First-principles data

Formula, Symmetry, System, Functional, Remark, Result, experiment
tetragonal AlCo2Ir, "P4/mmm, tetragonal", -, PBE, -, magnetization M 0.66 μB/atom, -
monoclinic PtCrO2, "C2/m, monoclinic", -, PBEsol, "doubtful: the average over energy may be far from the value at the Fermi level itself, and can even change the other way", density of electronic states g(E) within roughly 0.4 eV on either side of the Fermi level 0.177 states/eV per atom, -
8H-SiC, -, (10-10)-plane biaxial strain: -0.8%, EDIP (force field), -, strain-induced change in total energy 2.054 meV/atom; half-trace of the in-plane stress tensor (compression negative) -4.003 GPa, -
CsCl-type CsBr, -, under 1.5 GPa pressure, LDA, -, volume per atom 33.5 Å³ per atom, -
tetragonal MoHfC2, "P4/mmm, tetragonal", -, PET-MAD-S 1.6 (machine-learned potential), -, Hill-averaged shear modulus G_H 133.1 GPa; isotropic Young's modulus in the Voigt–Reuss–Hill (VRH) scheme 342.2 GPa; elastic stiffness coefficient c11 423.4 GPa; elastic stiffness coefficient c12 260.7 GPa; elastic stiffness coefficient c13 117.4 GPa; elastic stiffness coefficient c33 561.4 GPa, -
tetragonal AlSbO4, "I-4, tetragonal", under 1.5 GPa pressure, PET-OMat-S (machine-learned potential), -, H − H(P3121) 30.52 meV/atom, -
cubic In4ZnHgO8, "F-43m, cubic", -, SevenNet-0 (machine-learned potential), -, lowest q = 0 optical phonon frequency ν_opt (minus sign if imaginary) 66.33 cm-1, -
hexagonal CdSiN2, "P-6m2, hexagonal", in the ZnSiN2 lattice, LDA, -, density of electronic states g(E) within roughly 0.2 eV on either side of the Fermi level 0.363 states/eV per atom; average Fermi velocity 5.676 10⁵ m/s, -
Sn3Se5S, -, sheet, revTPSS, -, hole eff. mass (directional harmonic avg.) 0.408 m_0, -
monoclinic AlGaIn2Sb4, "Pm, monoclinic", -, PET-OMAD-S (machine-learned potential), -, lowest q = 0 optical phonon frequency ν_opt (minus sign if imaginary) 36.98 cm-1, -
cubic NiO, "Fm-3m, cubic", under 20 GPa pressure, PBE, doubtful, density of electronic states g(E) within roughly 0.2 eV on either side of the Fermi level 0.879 states/eV per atom; average Fermi velocity 4.278 10⁵ m/s, -
GeSi3O8, P312, -, SCAN, doubtful, hole eff. mass (directional harmonic avg.) 2.133 m_0, -
cubic PbLi2, "Fd-3m, cubic", -, PBE, -, "density ρ 5.764 g cm⁻³; average nearest-neighbor distance 2.986 Å; lattice parameter a 7.987 Å; ⟨d_NN⟩ (Li site, 6-fold coordination) 2.824 Å", -
tetragonal SnSi2Ge3, "I-4m2, tetragonal", "under biaxial strain of +3% in the (001) plane, other dimensions fixed", PET-OMat-S (machine-learned potential), -, lowest q = 0 optical phonon frequency ν_opt (minus sign if imaginary) 65.28 cm-1, -
trigonal Ga2AlN3, "P3m1, trigonal", -, LDA, -, elastic stiffness coefficient c33 401.8 GPa; elastic stiffness coefficient c44 101.0 GPa, -
trigonal Pb3S2Se, "P-3m1, trigonal", +1.5% strain applied along the [0001] axis, PBEsol, doubtful: the gap is so narrow that the bands may be crossed or inverted, computed energy gap 0.08 eV, -
fluorite-type CoSi2, Fm-3m, -, r2SCAN, -, density of electronic states g(E) within roughly 0.2 eV on either side of the Fermi level 0.324 states/eV per atom; average Fermi velocity 7.839 10⁵ m/s, -
orthorhombic SnHfSi2O8, "Immm, orthorhombic", -, HSE06@PBE, -, computed energy gap 4.45 eV, -
Cs2Te, P63/mmc, -, PBEsol, -, computed smallest valence-to-conduction band gap at the same k-point 1.759 eV, Cs2Te (Pnma): band gap = 3.3 eV
cubic Ge3N4, "I-43d, cubic", -, PBEsol, -, computed smallest valence-to-conduction band gap at the same k-point 1.784 eV, -
orthorhombic TiLa2O5, "Pnma, orthorhombic", (010)-plane biaxial strain: +2%, r2SCAN, -, volume per atom 15.8 Å³ per atom, unstrained TiLa2O5 (Pnma): volume = 15.47 Å³/atom (diffraction)
In2NP, P3m1, -, PET-OMat-S (machine-learned potential), -, volume per atom 21.0 Å³ per atom, -
RuCoSi4, R-3m, at 5 GPa, PBEsol, "doubtful: the average over energy may be far from the value at the Fermi level itself, and can even change the other way", density of electronic states g(E) within roughly 0.2 eV on either side of the Fermi level 0.347 states/eV per atom, -
CaNdV2O5, P4/mmm, on the lattice of BaNdV2O5, r2SCAN+rVV10, doubtful, magnetization M 0.70 μB/atom, -
InGa3Se4, P3m1, +2% biaxial strain in the (0001) plane, revPBE+D3(BJ), -, computed smallest valence-to-conduction band gap at the same k-point 0.244 eV, -
tetragonal Ga2S2Te, "I4_1md, tetragonal", (001)-plane biaxial strain: +2.4%, PBEsol, -, lattice parameter a 7.226 Å; lattice constant c 9.962 Å; density ρ 4.229 g cm⁻³; average nearest-neighbor distance 2.351 Å; shortest center-to-vertex distance in the S coordination polyhedron 2.294 Å; maximum first-shell bond length around sulfur 2.352 Å, -
hexagonal AlBNAs, "P-6m2, hexagonal", -, PBE+D3(BJ), doubtful, elastic stiffness coefficient c44 10.78 GPa; Poisson's ratio (Hill) 0.247, -
tetragonal Cr2YRbO6, "P4/mmm, tetragonal", -, PET-OMat-S (machine-learned potential), -, lowest q = 0 optical phonon frequency ν_opt (minus sign if imaginary) -105.1 cm-1, -
gamma-InSe, -, +3% strain applied along the [0001] axis, optB88-vdW, -, volume per atom 31.5 Å³ per atom, -
trigonal WSSe, "P-3m1, trigonal", -, PBE+D3(BJ), -, volume per atom 18.6 Å³ per atom, -
β-NaFeO2-type MgSiN2, -, -, RPBE, -, effective mass of electrons 0.36 m_0, -
VPt3, Pm-3m, -, PBEsol, -, magnetization M 0.32 μB/atom, "saturation moment per atom = 0.0253 μB (Cu3Au type, atomically ordered)"